Calculated properties

compound & symmetry & case & functional & remark & result & expt. \\
\hline
alpha-cristobalite germanium(IV) oxide & - & (001) in-plane biaxial strain of -1.2% & PBEsol & without LO-TO splitting & highest phonon wavenumber at q = 0 (without LO–TO splitting) 905 cm^-1 & unstrained GeO2 (rutile, P42/mnm): highest zone-centre phonon = 870 cm⁻¹ (single crystal, B2g, Raman) \\
M'-yttrium orthotantalate & #13 & (100) in-plane biaxial strain of +1.5% & PBEsol & doubtful & CBM effective mass 1.78 mₑ & - \\
tetragonal dibismuth tetroxide (BiO2) & #136 & initial structure: rutile & MACE-MPA-0 (machine-learned potential) & - & ΔEf -1.16 eV atom⁻¹ & - \\
hexagonal Mo1 S1 Se1 & #187 & under 1 GPa pressure & LDA & - & wavenumber of the lowest-lying optical phonon at the Brillouin zone centre (negative if imaginary) 36.17 cm^-1 & - \\
NbPt2Te6 & C2/m & - & PBE+D3(BJ) & - & atomic volume 25.4 Å³ per atom & - \\
trigonal Ga1 In1 P2 & #156 & (0001) in-plane biaxial strain of -1.6% & PBE+D3 & - & E_strain 5.768 meV per atom; mean biaxial stress (tension positive) -2.545 GPa & - \\
rhombohedral O12 Sc4 Ti3 & #148 & - & PBEsol & - & directional harmonic mean hole mass ⟨1/mh*⟩⁻¹ 0.964 mₑ & - \\
orthorhombic Al1 Cu1 Ti2 & #65 & under 2 GPa pressure & revTPSS & - & calculated VBM–CBM gap 0.00 eV & - \\
wurtzite AlSb & P63mc & +3% shear strain between [11-20] and [0001] & HSE06@PBE & - & calculated Eg (direct) 1.468 eV & unstrained AlSb (F-43m): smallest direct gap = 2.22 eV \\
trigonal Ga1 N3 Y2 & #156 & - & PBEsol & - & calculated Eg (direct) 1.406 eV & - \\
tetragonal zirconium(IV) oxide (ZrO2) & #137 & (110) in-plane biaxial strain of -3.6% & rigid-ion Morse (force field) & doubtful & atomic volume 10.4 Å³ per atom & unstrained ZrO2 (P42/nmc): volume = 11.16 Å³/atom (diffraction) \\
beta-copper monochloride & - & - & PBE & without LO-TO splitting & highest phonon wavenumber at q = 0 (without LO–TO splitting) 246 cm^-1 & CuCl (F-43m): highest zone-centre phonon = 166 cm⁻¹ (4.2 K, inelastic neutron scattering) \\
Sn2Pb3Si3 & R3m & - & PBE & - & atomic volume 32.4 Å³ per atom & - \\
orthorhombic Ge6 Ti2 W1 & #21 & (001) in-plane biaxial strain of +3% & r2SCAN & - & cell parameter a 5.038 Å; length of lattice vector b 8.733 Å; c 6.634 Å; theoretical density 8.141 g/cc; mean nearest-neighbour distance 2.634 Å; shortest W nearest-neighbour distance 2.652 Å & - \\
monoclinic Ag9 Au1 In1 Sn1 & #6 & - & PBEsol & - & calculated VBM–CBM gap 0.00 eV & - \\
MnFePtNi & Pmmm & - & r2SCAN & - & electronic density of states near the Fermi level (within about 0.2 eV) 0.459 states/eV per atom; mean Fermi velocity ⟨vF⟩ 5.069 10⁵ m/s; spin polarization ratio near the Fermi energy -48.65 %; maximum spin magnetic moment on a single atom 3.929 μ_B & - \\
H4CuO2Cl2 & C2/m & - & r2SCAN & not the ground state & magnetization M 0.11 μ_B/atom & - \\
monoclinic aluminium trichloride (AlCl3) & #12 & (001) in-plane biaxial strain of +1% & PBE+D3(BJ) & - & longest Cl bond length in the first coordination shell 2.337 Å; εzz (z normal to the (001) plane) -0.259 % & - \\
orthorhombic Hf1 Si8 Ti7 & #47 & - & vdW-DF2 & - & electronic density of states near the Fermi level (within about 0.4 eV) 0.668 states/eV per atom & - \\
orthorhombic Mn2 Pb1 Sr2 & #55 & - & PBE & - & atomic volume 28.7 Å³ per atom & - \\
trigonal C2 Nb1 Ta1 & #164 & - & PW91 & doubtful: it includes the strain energy of another functional's geometry & relative energy vs. P3m1 ordering 2.043 meV per atom & - \\
PtNiCu6 & P4/mmm & - & PET-OMat-S (machine-learned potential) & - & ΔEf -0.06 eV atom⁻¹ & - \\
Lu2NiSi3 & P-6m2 & - & PET-OMat-S (machine-learned potential) & - & elastic stiffness constant C44 64.12 GPa; Poisson's ratio (Hill) 0.302; longitudinal acoustic velocity (polycrystalline average) 4.506 km/s; vt (polycrystal) 2.399 km/s; elastic Debye temperature θD 307.5 K & - \\
InCuO & Cmme & - & PBEsol & - & cell parameter a 5.944 Å; length of lattice vector b 8.502 Å; c 4.043 Å; theoretical density 6.318 g/cc; mean nearest-neighbour distance 1.992 Å; shortest In nearest-neighbour distance 2.338 Å & - \\